DFT-PBEsol predicts that HgCu3S3Te [P3m1] has a B_0 of 77 GPa.

r2SCAN+D3(BJ) gives W2VSnS8 [Imm2] ((010)-plane biaxial strain: -1.5%) a longest center-to-vertex distance in the S coordination polyhedron of 2.518 Å and a (010) out-of-plane strain of 0.807 %.

DFT-r2SCAN gives Hf5Au3 [P4/mmm] a lattice parameter a of 3.231 Å, a unit cell dimension c of 15.25 Å, a D_calc of 15.47 g/cm3, an average nearest-neighbour interatomic distance of 2.935 Å, a shortest Hf–neighbor distance in the first coordination shell of 2.907 Å and a longest center-to-vertex distance in the Hf coordination polyhedron of 3.231 Å.

DFT-PBEsol gives Li2BeSiTe4 [P1] a mean atomic volume of 28 Å3/atom.

PET-MAD-S 1.6 (machine-learned potential) predicts that ordered Ga0.6Al0.4As [I-4m2] has a mean atomic volume of 23 Å3/atom.

DFT-PBEsol predicts that Sc3UCo6Ge2 [P3m1] has a mean atomic volume of 14 Å3/atom.

In experiments on Mn3Pt (Pm-3m), the volume is 14.08 Å³/atom (diffraction). DFT-PBEsol predicts that Mn3Pt [Pm-3n] has a mean atomic volume of 12 Å3/atom.

DFT-r2SCAN predicts that BaVF6 [R-3m] (remark: doubtful) has a directional harmonic mean hole mass ⟨1/m_h*⟩⁻¹ of 8.325 m_0.